Simulation summary

| Compound | Space group | Case | Theory | Volume [Å³ per atom] | experimental value |
|---|---|---|---|---|---|
| TiSi | Cmmm | +2% uniaxial strain along [010] | MACE-MPA-0 (machine-learned potential) | 15 | - |
| WO3 | P4/nmm | -3% biaxial strain in the (110) plane | DFT (PBE) | 13 | unstrained WO3 (P4/nmm): volume = 13.83 Å³/atom (diffraction) |
| orthorhombic MoAg | Cmmm | - | DFT-LDA | 15 | - |
| monoclinic Hf<sub>3</sub>ZrO<sub>8</sub> | C2/c | - | SevenNet-l3i5 (machine-learned potential) | 11 | - |
| Ni2PAs | P-6m2 | +1% biaxial strain in the (0001) plane | PET-OMAD-S (machine-learned potential) | 13 | - |
| rhombohedral TiCo | R-3m | - | DFT-LDA | 13 | - |
| YGa2 | P6/mmm | -1.5% uniaxial strain along [0001] | LAK | 21 | unstrained YGa2 (P6/mmm): volume = 21.05 Å³/atom (diffraction) |
| rhombohedral PbSnSbBi | R3m | - | DFT (PBE) | 35 | - |
| half-Heusler ThNiSn | - | - | SCAN | 23 | volume = 23.35 Å³/atom (diffraction) |
| orthorhombic GaInPSb | Pmm2 | - | DFT (PBEsol) | 27 | - |
| orthorhombic AsTaF<sub>8</sub> | Cmmm | - | PET-MAD-S 1.6+D3(BJ) (machine-learned potential) | 14 | - |
| trigonal MgZnTe<sub>2</sub> | P3m1 | - | DFT (PBE) | 32 | - |
| monoclinic Ta<sub>4</sub>Co<sub>7</sub>Cu | C2/m | - | DFT (PBEsol) | 12 | - |
| monoclinic Zn<sub>2</sub>Al<sub>5</sub> | C2/m | +1.5% biaxial strain in the (001) plane | MACE-MPA-0 (machine-learned potential) | 16 | - |
| tetragonal Ca<sub>2</sub>InPO<sub>2</sub> | I4/mmm | - | MACE-MPA-0 (machine-learned potential) | 18 | - |
| orthorhombic ScCuSTe | Pmm2 | -1% uniaxial strain along [001] | PET-OMat-S (machine-learned potential) | 22 | - |
| PdIn | Pm-3m | - | MACE-MPA-0 (machine-learned potential) | 18 | - |
| orthorhombic Cd<sub>2</sub>SSe | I2<sub>1</sub>2<sub>1</sub>2<sub>1</sub> | - | r2SCAN meta-GGA | 27 | - |
| orthorhombic NbV<sub>2</sub>In | Ama2 | +0.75% biaxial strain in the (001) plane | PET-OMat-S (machine-learned potential) | 17 | - |
| Cs2Pb2Cl3I3 | P-4m2 | - | DFT (PBE) | 46 | - |
| monoclinic HfPtSe<sub>4</sub> | P2/m | - | PBE+D3(BJ) | 22 | - |
| cubic NiV<sub>2</sub> | Fm-3m | - | DFT (PBEsol) | 14 | - |
| cubic SrSnO<sub>3</sub> | Pm-3m | at 20 GPa | DFT-LDA | 12 | SrSnO3 (Pnma) at ambient pressure: volume = 13.07 Å³/atom (diffraction) |
| AuGaS2 | P4/nmm | - | PBE+D3(BJ) | 18 | - |